{"compound": "Co4Pd4Zn", "space_group": "I4/mmm", "system": "double counting: fixed, bands: pbesol, kelvin: 600", "method": "PBEsol+DMFT at 600 K with a fixed double counting, paramagnetic", "DMFT-calculated electronic gap of the paramagnet [eV]": 0.0, "DMFT mass renormalization": 3.46, "coefficient of the T-linear electronic heat capacity per formula unit in DMFT [mJ/(mol K²)]": 174.6, "largest long-lived local moment along one axis in paramagnetic DMFT [Bohr magnetons]": 1.34, "largest instantaneous local magnetic moment along one axis from DMFT [Bohr magnetons]": 1.80}
{"compound": "NbSi2N4", "space_group": "P63/mmc", "system": "double counting: following, bands: pbesol, kelvin: 600", "method": "PBEsol+DMFT at 600 K, paramagnetic", "DMFT-calculated electronic gap of the paramagnet [eV]": 0.0, "DMFT mass renormalization": 1.30, "coefficient of the T-linear electronic heat capacity per formula unit in DMFT [mJ/(mol K²)]": 8.4, "largest long-lived local moment along one axis in paramagnetic DMFT [Bohr magnetons]": 0.30, "largest instantaneous local magnetic moment along one axis from DMFT [Bohr magnetons]": 1.58}
{"compound": "Co3SiTa2", "space_group": "#63", "method": "PBEsol+DMFT at 600 K with a fixed double counting, paramagnetic", "DMFT-calculated electronic gap of the paramagnet [eV]": 0.0, "DMFT mass renormalization": 1.26, "coefficient of the T-linear electronic heat capacity per formula unit in DMFT [mJ/(mol K²)]": 18.0, "largest instantaneous local magnetic moment along one axis from DMFT [Bohr magnetons]": 1.45, "largest long-lived local moment along one axis in paramagnetic DMFT [Bohr magnetons]": 0.21}
{"compound": "Ti3VFe2C", "space_group": "Fd-3m", "system": "double counting: fixed, bands: pbesol, kelvin: 600", "method": "PBEsol+DMFT at 600 K with a fixed double counting, paramagnetic", "DMFT-calculated electronic gap of the paramagnet [eV]": 0.0, "DMFT mass renormalization": 1.31, "coefficient of the T-linear electronic heat capacity per formula unit in DMFT [mJ/(mol K²)]": 21.5, "largest long-lived local moment along one axis in paramagnetic DMFT [Bohr magnetons]": 0.32, "largest instantaneous local magnetic moment along one axis from DMFT [Bohr magnetons]": 1.87}
{"compound": "KNbO6RhSr", "space_group": "#70", "system": "double counting: following, bands: pbesol, kelvin: 600", "method": "PBEsol+DMFT at 600 K, paramagnetic", "DMFT-calculated electronic gap of the paramagnet [eV]": 0.0, "DMFT mass renormalization": 1.62, "coefficient of the T-linear electronic heat capacity per formula unit in DMFT [mJ/(mol K²)]": 27.2, "largest long-lived local moment along one axis in paramagnetic DMFT [Bohr magnetons]": 0.51, "largest instantaneous local magnetic moment along one axis from DMFT [Bohr magnetons]": 1.37}
{"compound": "FeNbSi", "space_group": "#62", "system": "double counting: fixed, kelvin: 600", "method": "r2SCAN+DMFT at 600 K with a fixed double counting, paramagnetic", "DMFT-calculated electronic gap of the paramagnet [eV]": 0.0}
{"compound": "FeRhSc2", "space_group": "#225", "system": "double counting: fixed, bands: r2scan, kelvin: 600", "method": "r2SCAN+DMFT at 600 K with a fixed double counting, paramagnetic", "DMFT-calculated electronic gap of the paramagnet [eV]": 0.0, "DMFT mass renormalization": 1.20, "coefficient of the T-linear electronic heat capacity per formula unit in DMFT [mJ/(mol K²)]": 8.1, "largest long-lived local moment along one axis in paramagnetic DMFT [Bohr magnetons]": 0.30, "largest instantaneous local magnetic moment along one axis from DMFT [Bohr magnetons]": 1.61}
{"compound": "Cr2FeP3", "space_group": "#62", "system": "double counting: fixed, bands: pbesol, kelvin: 600", "method": "PBEsol+DMFT at 600 K with a fixed double counting, paramagnetic", "DMFT-calculated electronic gap of the paramagnet [eV]": 0.0, "DMFT mass renormalization": 1.92, "coefficient of the T-linear electronic heat capacity per formula unit in DMFT [mJ/(mol K²)]": 34.1, "largest long-lived local moment along one axis in paramagnetic DMFT [Bohr magnetons]": 0.96, "largest instantaneous local magnetic moment along one axis from DMFT [Bohr magnetons]": 2.19}
{"compound": "MnP-type iron arsenide", "space_group": "#62", "system": "double counting: fixed, bands: pbesol, kelvin: 600", "experiment": "FeAs (Pnma): band gap = 0 eV (metallic, no gap)", "method": "PBEsol+DMFT at 600 K with a fixed double counting, paramagnetic", "DMFT-calculated electronic gap of the paramagnet [eV]": 0.0, "DMFT mass renormalization": 2.00, "coefficient of the T-linear electronic heat capacity per formula unit in DMFT [mJ/(mol K²)]": 16.7, "long-lived local magnetic moment (DMFT) [Bohr magnetons]": 0.71, "instantaneous on-site magnetic moment m_inst (DMFT) [Bohr magnetons]": 1.85}
{"compound": "AlCr2LiSi2", "space_group": "#99", "system": "double counting: fixed, bands: r2scan, kelvin: 600", "method": "r2SCAN+DMFT at 600 K with a fixed double counting, paramagnetic", "DMFT-calculated electronic gap of the paramagnet [eV]": 0.0, "largest long-lived local moment along one axis in paramagnetic DMFT [Bohr magnetons]": 0.89, "largest instantaneous local magnetic moment along one axis from DMFT [Bohr magnetons]": 2.12}
{"compound": "Ni8Pt3Zn", "space_group": "P4/mmm", "system": "double counting: fixed, kelvin: 600", "method": "PBEsol+DMFT at 600 K with a fixed double counting, paramagnetic", "DMFT-calculated electronic gap of the paramagnet [eV]": 0.0, "DMFT mass renormalization": 1.80, "coefficient of the T-linear electronic heat capacity per formula unit in DMFT [mJ/(mol K²)]": 91.2, "largest long-lived local moment along one axis in paramagnetic DMFT [Bohr magnetons]": 0.30, "largest instantaneous local magnetic moment along one axis from DMFT [Bohr magnetons]": 1.05}
{"compound": "HfTi7", "space_group": "Im-3m", "system": "double counting: fixed, bands: pbesol, kelvin: 600", "method": "PBEsol+DMFT at 600 K with a fixed double counting, paramagnetic", "DMFT-calculated electronic gap of the paramagnet [eV]": 0.0, "DMFT mass renormalization": 1.29, "coefficient of the T-linear electronic heat capacity per formula unit in DMFT [mJ/(mol K²)]": 57.9, "largest long-lived local moment along one axis in paramagnetic DMFT [Bohr magnetons]": 0.42, "largest instantaneous local magnetic moment along one axis from DMFT [Bohr magnetons]": 1.72}
{"compound": "CrGa5Ti2", "space_group": "#123", "system": "double counting: fixed, bands: pbesol, kelvin: 600", "method": "PBEsol+DMFT at 600 K with a fixed double counting, paramagnetic", "DMFT-calculated electronic gap of the paramagnet [eV]": 0.0, "DMFT mass renormalization": 2.31, "coefficient of the T-linear electronic heat capacity per formula unit in DMFT [mJ/(mol K²)]": 27.6, "long-lived local magnetic moment (DMFT) [Bohr magnetons]": 1.50, "instantaneous on-site magnetic moment m_inst (DMFT) [Bohr magnetons]": 2.5}
{"compound": "Y2Th2Cr8Al5GeC6", "space_group": "Amm2", "system": "double counting: fixed, bands: pbesol, kelvin: 600", "method": "PBEsol+DMFT at 600 K with a fixed double counting, paramagnetic", "DMFT-calculated electronic gap of the paramagnet [eV]": 0.0, "DMFT mass renormalization": 1.70, "coefficient of the T-linear electronic heat capacity per formula unit in DMFT [mJ/(mol K²)]": 86.5, "largest long-lived local moment along one axis in paramagnetic DMFT [Bohr magnetons]": 0.77, "largest instantaneous local magnetic moment along one axis from DMFT [Bohr magnetons]": 2.14}
{"compound": "GaMn4V3", "space_group": "#229", "system": "double counting: fixed, bands: pbesol, kelvin: 600", "method": "PBEsol+DMFT at 600 K with a fixed double counting, paramagnetic", "DMFT-calculated electronic gap of the paramagnet [eV]": 0.0, "DMFT mass renormalization": 1.62, "coefficient of the T-linear electronic heat capacity per formula unit in DMFT [mJ/(mol K²)]": 39.8, "largest long-lived local moment along one axis in paramagnetic DMFT [Bohr magnetons]": 0.51, "largest instantaneous local magnetic moment along one axis from DMFT [Bohr magnetons]": 1.97}
{"compound": "PSbV6", "space_group": "#210", "system": "double counting: fixed, bands: pbesol, kelvin: 600", "method": "PBEsol+DMFT at 600 K with a fixed double counting, paramagnetic", "DMFT-calculated electronic gap of the paramagnet [eV]": 0.0, "DMFT mass renormalization": 1.20, "coefficient of the T-linear electronic heat capacity per formula unit in DMFT [mJ/(mol K²)]": 7.7, "largest long-lived local moment along one axis in paramagnetic DMFT [Bohr magnetons]": 0.10, "largest instantaneous local magnetic moment along one axis from DMFT [Bohr magnetons]": 1.86}
{"compound": "LiMn2N3", "space_group": "Cmc21", "system": "double counting: following, bands: pbesol, kelvin: 600", "method": "PBEsol+DMFT at 600 K, paramagnetic", "DMFT-calculated electronic gap of the paramagnet [eV]": 0.0, "largest long-lived local moment along one axis in paramagnetic DMFT [Bohr magnetons]": 1.90, "largest instantaneous local magnetic moment along one axis from DMFT [Bohr magnetons]": 2.61}
{"compound": "Ti4CrMnAl2", "space_group": "P-4m2", "system": "double counting: fixed, bands: pbesol, kelvin: 600", "method": "PBEsol+DMFT at 600 K with a fixed double counting, paramagnetic", "DMFT-calculated electronic gap of the paramagnet [eV]": 0.0, "DMFT mass renormalization": 2.05, "coefficient of the T-linear electronic heat capacity per formula unit in DMFT [mJ/(mol K²)]": 65.2, "long-lived local magnetic moment (DMFT) [Bohr magnetons]": 1.54, "instantaneous on-site magnetic moment m_inst (DMFT) [Bohr magnetons]": 2.6}
{"compound": "C2CaMnY", "space_group": "#62", "system": "double counting: fixed, bands: pbesol, kelvin: 600", "method": "PBEsol+DMFT at 600 K with a fixed double counting, paramagnetic", "DMFT-calculated electronic gap of the paramagnet [eV]": 0.0, "DMFT mass renormalization": 1.58, "coefficient of the T-linear electronic heat capacity per formula unit in DMFT [mJ/(mol K²)]": 18.6, "largest long-lived local moment along one axis in paramagnetic DMFT [Bohr magnetons]": 0.60, "largest instantaneous local magnetic moment along one axis from DMFT [Bohr magnetons]": 1.89}
{"compound": "As8CoFe7Li8", "space_group": "#115", "system": "double counting: fixed, bands: r2scan, kelvin: 600", "method": "r2SCAN+DMFT at 600 K with a fixed double counting, paramagnetic", "DMFT-calculated electronic gap of the paramagnet [eV]": 0.0, "largest long-lived local moment along one axis in paramagnetic DMFT [Bohr magnetons]": 1.00, "largest instantaneous local magnetic moment along one axis from DMFT [Bohr magnetons]": 2.09}
{"compound": "Cr6Ga4Pd", "space_group": "#123", "system": "u: 4.9, double counting: fixed, bands: pbesol, kelvin: 600", "method": "PBEsol+DMFT at 600 K with U = 4.9 eV and a fixed double counting, paramagnetic", "DMFT-calculated electronic gap of the paramagnet [eV]": 0.0, "DMFT mass renormalization": 1.37, "coefficient of the T-linear electronic heat capacity per formula unit in DMFT [mJ/(mol K²)]": 30.4, "largest long-lived local moment along one axis in paramagnetic DMFT [Bohr magnetons]": 0.33, "largest instantaneous local magnetic moment along one axis from DMFT [Bohr magnetons]": 2.00}
{"compound": "Hf3Cr3Si3H2", "space_group": "Pmmn", "system": "double counting: fixed, bands: r2scan, kelvin: 600", "method": "r2SCAN+DMFT at 600 K with a fixed double counting, paramagnetic", "DMFT-calculated electronic gap of the paramagnet [eV]": 0.0, "largest long-lived local moment along one axis in paramagnetic DMFT [Bohr magnetons]": 0.79, "largest instantaneous local magnetic moment along one axis from DMFT [Bohr magnetons]": 2.06}
{"compound": "MoPd5Te", "space_group": "#123", "system": "double counting: fixed, bands: r2scan, kelvin: 600", "method": "r2SCAN+DMFT at 600 K with a fixed double counting, paramagnetic", "DMFT-calculated electronic gap of the paramagnet [eV]": 0.0, "DMFT mass renormalization": 1.38, "largest long-lived local moment along one axis in paramagnetic DMFT [Bohr magnetons]": 0.92, "largest instantaneous local magnetic moment along one axis from DMFT [Bohr magnetons]": 2.05}
{"compound": "L10 NiPd", "system": "double counting: fixed, bands: r2scan, kelvin: 600", "method": "r2SCAN+DMFT at 600 K with a fixed double counting, paramagnetic", "DMFT-calculated electronic gap of the paramagnet [eV]": 0.0, "largest long-lived local moment along one axis in paramagnetic DMFT [Bohr magnetons]": 0.52, "largest instantaneous local magnetic moment along one axis from DMFT [Bohr magnetons]": 1.04}
{"compound": "Y3Co6Al2", "space_group": "Im-3m", "system": "double counting: fixed, bands: r2scan, kelvin: 600", "method": "r2SCAN+DMFT at 600 K with a fixed double counting, paramagnetic", "DMFT-calculated electronic gap of the paramagnet [eV]": 0.0, "largest long-lived local moment along one axis in paramagnetic DMFT [Bohr magnetons]": 0.35, "largest instantaneous local magnetic moment along one axis from DMFT [Bohr magnetons]": 1.44}
{"compound": "Pd2Se6V", "space_group": "#164", "system": "double counting: fixed, bands: r2scan, kelvin: 600", "method": "r2SCAN+DMFT at 600 K with a fixed double counting, paramagnetic", "DMFT-calculated electronic gap of the paramagnet [eV]": 0.0, "largest long-lived local moment along one axis in paramagnetic DMFT [Bohr magnetons]": 1.02, "largest instantaneous local magnetic moment along one axis from DMFT [Bohr magnetons]": 1.96}
{"compound": "CrTb6Te2", "space_group": "#189", "system": "double counting: fixed, bands: r2scan, kelvin: 600", "method": "r2SCAN+DMFT at 600 K with a fixed double counting, paramagnetic", "remark": "4f levels left out; 4f moments left out", "DMFT-calculated electronic gap of the paramagnet [eV]": 0.0, "long-lived local magnetic moment (DMFT) [Bohr magnetons]": 2.07, "instantaneous on-site magnetic moment m_inst (DMFT) [Bohr magnetons]": 2.89}
{"compound": "hexagonal divanadium nitride", "system": "double counting: fixed, bands: pbesol, kelvin: 600", "method": "PBEsol+DMFT at 600 K with a fixed double counting, paramagnetic", "DMFT-calculated electronic gap of the paramagnet [eV]": 0.0, "DMFT mass renormalization": 1.27, "coefficient of the T-linear electronic heat capacity per formula unit in DMFT [mJ/(mol K²)]": 5.0, "largest long-lived local moment along one axis in paramagnetic DMFT [Bohr magnetons]": 0.15, "largest instantaneous local magnetic moment along one axis from DMFT [Bohr magnetons]": 1.80}
{"compound": "BMnPd4", "space_group": "#65", "system": "double counting: fixed, bands: r2scan, kelvin: 600", "method": "r2SCAN+DMFT at 600 K with a fixed double counting, paramagnetic", "DMFT-calculated electronic gap of the paramagnet [eV]": 0.0, "largest long-lived local moment along one axis in paramagnetic DMFT [Bohr magnetons]": 4.25, "largest instantaneous local magnetic moment along one axis from DMFT [Bohr magnetons]": 4.31}
{"compound": "Ge4La3Pd7", "space_group": "#12", "method": "PBEsol+DMFT at 600 K with a fixed double counting, paramagnetic", "DMFT-calculated electronic gap of the paramagnet [eV]": 0.0, "DMFT mass renormalization": 1.02, "coefficient of the T-linear electronic heat capacity per formula unit in DMFT [mJ/(mol K²)]": 18.6, "largest instantaneous local magnetic moment along one axis from DMFT [Bohr magnetons]": 0.75, "largest long-lived local moment along one axis in paramagnetic DMFT [Bohr magnetons]": 0.03}
{"compound": "FeGa4Pd3", "space_group": "#146", "system": "double counting: fixed, bands: pbesol, kelvin: 600", "method": "PBEsol+DMFT at 600 K with a fixed double counting, paramagnetic", "DMFT-calculated electronic gap of the paramagnet [eV]": 0.0, "DMFT mass renormalization": 2.58, "coefficient of the T-linear electronic heat capacity per formula unit in DMFT [mJ/(mol K²)]": 32.6, "largest long-lived local moment along one axis in paramagnetic DMFT [Bohr magnetons]": 1.60, "largest instantaneous local magnetic moment along one axis from DMFT [Bohr magnetons]": 2.20}
{"compound": "Nb8Tc2O25", "space_group": "I-4", "system": "double counting: fixed, bands: pbesol, kelvin: 600", "method": "PBEsol+DMFT at 600 K with a fixed double counting, paramagnetic", "DMFT-calculated electronic gap of the paramagnet [eV]": 0.0, "largest long-lived local moment along one axis in paramagnetic DMFT [Bohr magnetons]": 1.54, "largest instantaneous local magnetic moment along one axis from DMFT [Bohr magnetons]": 2.15}